{"compound": "beta-GaN", "experiment": "GaN (P63mc): longitudinal speed of sound 7.799 km/s (single crystal, average of measured single-crystal elastic constants), transverse speed of sound 4.44 km/s (from the single-crystal elastic constants), mean speed of sound 4.939 km/s (single crystal, average of measured single-crystal elastic constants), Debye temperature 653 K (single crystal, from elastic constants, average of measured single-crystal elastic constants)", "method": "r²SCAN", "Pugh ratio (K/G)": 1.75, "longitudinal sound velocity [km s⁻¹]": 7.53, "vt [km s⁻¹]": 4.29, "average sound velocity [km s⁻¹]": 4.77, "Debye temperature [K]": 632, "minimum lattice contribution to the thermal conductivity [W m⁻¹ K⁻¹]": 1.8}
{"compound": "NaPdF4", "space_group": "P21/c", "method": "r²SCAN", "me* at 2° from c [m_0]": 1.3, "electron effective mass along the b axis [m_0]": 2.0, "effective mass of electrons at an angle of 2° to the normal of the (100) plane [m_0]": 11}
{"compound": "Ga1 In1 La2 Se5", "space_group": "Cmc2₁", "method": "r2SCAN+rVV10", "hole effective mass along c [m_0]": 0.66, "hole mass along the a-axis [m_0]": 1.2, "m*h,b [m_0]": 3.2}
{"compound": "Al1 In1 Se2", "space_group": "P1̄", "method": "r2SCAN+rVV10 shifted to the HSE06 gap", "589 nm refractive index along an indicatrix axis inclined at 6° to b": 3.14, "index of refraction at 589 nm along a principal axis tilted 32° from a": 3.27, "index of refraction at 589 nm almost perpendicular to the ab-plane": 3.33}